Task: estimate the r²SCAN result for LaNi2Si2 (I4/mmm).
Answer: cell volume per atom 16.3 Å³/atom

Task: estimate the r²SCAN result for gallium arsenate (I-4) (no spin).
Answer: cell volume per atom 16.2 Å³/atom
As measured, GaAsO4 (P3121) has a volume of 13.61 Å³/atom (173 K, diffraction).

Q: What does r²SCAN give for ThNi3Si2 (C2/m)?
A: The cell volume per atom is 14.8 Å³/atom.

Q: What does r2SCAN+rVV10 give for Ti2MoPd (P4/mmm)?
A: The cell volume per atom is 15.5 Å³/atom.

Task: estimate the r2SCAN+rVV10 result for Cd5OS4 (I-4).
Answer: cell volume per atom 22.9 Å³/atom

Q: What does r²SCAN give for Hf6NiAl2 (P-62m)?
A: The cell volume per atom is 19.5 Å³/atom.

Q: What does r2SCAN+rVV10 give for Sc5Sb3 (P63/mcm)?
A: The cell volume per atom is 22.6 Å³/atom.

Q: What does r2SCAN+rVV10 give for Nd10Bi3Te3 (P-62m)?
A: The cell volume per atom is 30.6 Å³/atom.